Computed values

AlZnScO4 (R3m), +2.4% [0001] uniaxial strain; MACE-MPA-0 (machine-learned potential); volume 11.3 Å³ per atom
AuAgIn4 (P4/mmm); HISS; volume 23.7 Å³ per atom
CuPd (R-3m); PET-OMat-S (machine-learned potential); volume 13.6 Å³ per atom; vs measured: CuPd (Pm-3m): volume = 13.34 Å³/atom (diffraction)
cubic tantalum monocarbide, +3% [110] uniaxial strain; LDA; volume 11.0 Å³ per atom; vs measured: unstrained TaC (Fm-3m): volume = 11.04 Å³/atom (diffraction)
Be3Zn5S8 (P3m1); r2SCAN; lowest optical phonon frequency at Γ (imaginary shown as negative) 39.29 cm⁻¹; lattice contribution to the thermal conductivity normal to the c axis at 300 K 17.73 W m-1 K-1; κl,avg (300 K, no isotope scattering) 16.95 W m-1 K-1
Co2AlSi2 (P-3m1), +3% biaxial strain in the (0001) plane, other dimensions held; PET-OMat-S (machine-learned potential); energy difference ΔE with respect to the unstrained lattice 23.99 meV/atom; avg. in-plane stress (+ = tension) 9.474 GPa
SnCu2Te3 (Imm2); optB86b-vdW; DOS near EF (about ±0.2 eV) 0.140 states/eV per atom
NbTiO4 (I-4m2), +1% [001] uniaxial strain; SevenNet-0 (machine-learned potential) (remark: without LO-TO splitting); highest optical phonon frequency at Γ 469 cm⁻¹
Sc2Te2Se (Cc), strained +1.5% in shear between [010] and [001]; r2SCAN (remark: without LO-TO splitting); highest optical phonon frequency at Γ 275 cm⁻¹
In8Au3Cu (Pm-3m); PBEsol; volume 22.5 Å³ per atom
Ag2GeSTe2 (P3m1); r2SCAN+SOC; DOS near EF (about ±0.2 eV) 0.590 states/eV per atom
Sn4S5 (I4/m); PET-OMAD-S (machine-learned potential); formation energy per atom -0.44 eV/atom